Simulation summary

In experiments on WSi2 (I4/mmm), the volume is 13.48 Å³/atom (diffraction). DFT (LDA) predicts that tetragonal WSi2 (I4/mmm) has a volume of 13 Å³/atom.
CHGNet 0.3.0 (machine-learned potential) predicts that MoO12W3 (Cm) (under 5 GPa pressure) has a volume of 14 Å³/atom.